Computed values

SevenNet-0 (machine-learned potential) run on CsLi₂Sb in Pmmn finished: enthalpy of formation = -0.56 eV/atom
rev-vdW-DF2 run on Au₂InGaTe₄ in I-4, at p = 8 GPa (remark: without LO-TO splitting) finished: ω_max(Γ) = 220 cm-1
hybrid DFT (HSE06) run on K₂NaBi in P6₃/mmc, -1% biaxial strain parallel to (0001) (remark: without LO-TO splitting) finished: ω_max(Γ) = 152 cm-1
AM05 run on TaMo₅ in Cmmm, +2% equibiaxial strain in (001), other strain components zero finished: computed VBM–CBM gap = 0.00 eV
MS0 run on AgGaTe₂ in R3m finished: DOS within ~0.2 eV of EF = 0.223 states/eV per atom, Fermi-surface average of vF = 3.537 10⁵ m/s
DFT-PBEsol run on ordered In₀.₇₅Ga₀.₂₅N in P-4m2 (remark: without LO-TO splitting) finished: ω_max(Γ) = 603 cm-1
hybrid DFT (HSE06) run on α-Zn2V2O7 in C2/c, +0.75% shear strain between [010] and [100] finished: computed smallest direct gap = 4.146 eV
hybrid DFT (HSE06) run on VRu₂ in Immm, +1.6% biaxial strain parallel to (100) finished: DOS within ~0.2 eV of EF = 0.876 states/eV per atom, Fermi-surface average of vF = 4.553 10⁵ m/s
optB88-vdW run on Rb₂PdF₃I in Amm2 finished: computed smallest direct gap = 0.506 eV
DFT (r2SCAN) run on KBe₂BO₃F₂ in R32 finished: mean atomic volume = 11.6 Å³/atom; vs measured: volume 11.78 Å³/atom (diffraction)
CHGNet 0.3.0 (machine-learned potential) run on VFe3 in Pm-3m, -0.5% uniaxial strain along [111] finished: min. optical phonon freq. at Γ (imag. as negative) = 149.2 cm-1
DFT (r2SCAN) run on InGaNSb in Pmn21 finished: min. optical phonon freq. at Γ (imag. as negative) = 48.30 cm-1